Computed values

Within PBEsol+DMFT, Zr2VS4Te2 in Cm (+3% shear strain between [010] and [001]) is found to have a largest long-lived d-shell local moment in the paramagnetic state of 1.412 μB, a maximum short-time (τ = 0) d-shell moment of 2.140 μB and a mass enhancement m*/m of 2.190. Within HISS+SOC, SrCaAsN in No. 63 is found to have a calculated energy gap of 0.00 eV. Within PET-OMat-S (machine-learned potential), ordered Zr₃Hg₀.₅Zn₀.₅ in No. 200 is found to have an E_form of -0.15 eV atom⁻¹. La₂YMn₄Sn₄ in No. 71 (at 2 GPa) was studied in HISS (remark: not the ground state), where its calculated energy gap equals 0.00 eV. Y2CoNi4Si3 in P-4m2 (+2% uniaxial strain along [100]) was studied in LDA (VWN), where its near-Fermi-level density of states (DOS, window half-width ≈ 0.2 eV) equals 0.863 states/eV per atom, its spin polarization near the Fermi level equals -21.04 % and its largest on-site spin moment equals 1.414 μB. CaSbS₃ in No. 148 was studied in r2SCAN+D3(BJ), where its ρ equals 3.248 g/cm3, its ⟨d_NN⟩ equals 2.449 Å, its lattice parameter along the a axis equals 6.754 Å, its lattice parameter c equals 20.03 Å and its mean distance between the antimony site and the 4 closest atoms equals 2.444 Å. Within BEEF-vdW, Mg₄GaPb in No. 166 (remark: doubtful: it includes the strain energy of another functional's geometry) is found to have an energy difference ΔE with respect to the P4/mmm ordered configuration of -1.145 meV atom⁻¹. Sc2InP in R-3m was studied in r²SCAN, where its ρ equals 4.449 g/cm3, its ⟨d_NN⟩ equals 2.721 Å, its lattice parameter along the a axis equals 3.656 Å, its lattice parameter c equals 22.80 Å and its mean distance between the phosphorus site and the 6 closest atoms equals 2.587 Å. VAu2 in Cmcm (-1.5% uniaxial strain along [100]) was studied in r²SCAN, where its calculated energy gap equals 0.00 eV. Within AK13, Na2ZnSnS4 in I-42m (remark: doubtful) is found to have an electron effective mass of 0.71 m0. Within PBEsol+DMFT, Co₄Ni₅In in No. 123 is found to have a calculated energy gap of 0.00 eV. BaAgCrTe₃ in No. 11 (spins alternating (010) planes) was studied in r²SCAN, where its cell volume per atom equals 29.5 Å³/atom. Within GGA-PBEsol, Mn₆O in No. 162 is found to have a cell volume per atom of 9.8 Å³/atom. Zr3Pt2NiSi3 in P3m1 was studied in TASK, where its electron effective mass equals 1.13 m0. Within mTASK, MgTe in R-3m is found to have an electron effective mass of 0.39 m0. As measured, IrO2 (P42/mnm) has a formation enthalpy of -243 kJ/mol (298 K, Barin thermochemical tables). rutile iridium dioxide was studied in vdW-DF (remark: doubtful: it includes the strain energy of another functional's geometry), where its E_form equals -0.95 eV atom⁻¹.